{"formula": "CB₄Cl₆O", "sg": "R3m", "xc": "r2SCAN+D3(BJ)", "V/N [Å^3/atom]": 21.3, "measured": "volume = 22.69 Å³/atom (292 K, diffraction)"}
{"formula": "C₁₃H₁₂Cl₂N₂OZn", "sg": "P1̄", "xc": "rVV10", "remark": "doubtful: the cell isn't fully relaxed", "CBM effective mass [m₀]": 6.12}
{"formula": "Cs₂SiH₆", "sg": "Fm3̄m", "case": "uniaxial strain ε = +1% along [001]", "xc": "hybrid DFT (HSE06)", "ρ [g/cm3]": 3.190, "average nearest-neighbor distance ⟨dNN⟩ [Å]": 1.929, "d_min(Si–first shell) [Å]": 1.607, "longest Si–X distance (X = first-shell neighbor) [Å]": 1.607, "mean ε_trans [%]": -0.310}
{"formula": "RhPdAs", "sg": "P4/nmm", "xc": "DFT (PBEsol)", "heat of formation [eV per atom]": -0.46}
{"formula": "Ba₂BiI", "sg": "P4/mmm", "xc": "DFT (PBEsol)", "ρ [g/cm3]": 5.881, "average nearest-neighbor distance ⟨dNN⟩ [Å]": 3.467, "a-axis lattice constant [Å]": 4.986, "c lattice constant [Å]": 6.935, "average distance from the Ba site to its 6 nearest neighbors [Å]": 3.506}
{"formula": "HfNb3Mo2Ge4", "sg": "Amm2", "xc": "DFT (r2SCAN)", "heat of formation [eV per atom]": -0.42}
{"formula": "HfCr3N2", "sg": "P4mm", "xc": "PET-OMat-S (machine-learned potential)", "lowest q = 0 optical phonon frequency ν_opt (minus sign if imaginary) [1/cm]": 112.0}
{"formula": "Ti₄Ru₃Cu", "sg": "C2/m", "xc": "PET-OMAD-S (machine-learned potential)", "shear modulus (VRH average) [GPa]": 75.27, "isotropic Young's modulus in the Voigt–Reuss–Hill (VRH) scheme [GPa]": 198.7, "maximum zone-centre phonon frequency ω_max of the modelled cell [1/cm]": 291.4, "relative energy vs. Pmmm ordering [meV/atom]": -0.354, "polycrystalline Poisson's ratio ν (Hill average)": 0.320, "polycrystalline P-wave velocity [km/s]": 5.881}
{"formula": "Au3Ag6Sn2Bi", "sg": "P3m1", "case": "on the lattice of Ni3Ag6Sn2Bi", "xc": "DFT (PBEsol)", "electronic DOS in a window of about ±0.4 eV centered on the Fermi energy [states/eV per atom]": 0.284}
{"formula": "Cs₄Cu₂PSb", "sg": "Amm2", "xc": "DFT (PBEsol)", "lowest q = 0 optical phonon frequency ν_opt (minus sign if imaginary) [1/cm]": 37.08}
{"formula": "Rh6Pt", "sg": "C2/m", "xc": "DFT (r2SCAN)", "a-axis lattice constant [Å]": 8.540, "b [Å]": 3.819, "c lattice constant [Å]": 6.045, "ρ [g/cm3]": 13.83, "average nearest-neighbor distance ⟨dNN⟩ [Å]": 2.673, "β angle of the conventional unit cell [°]": 98.14}
{"formula": "BaP", "sg": "P6̄m2", "xc": "hybrid DFT (HSE06)", "calculated bandgap [eV]": 1.21}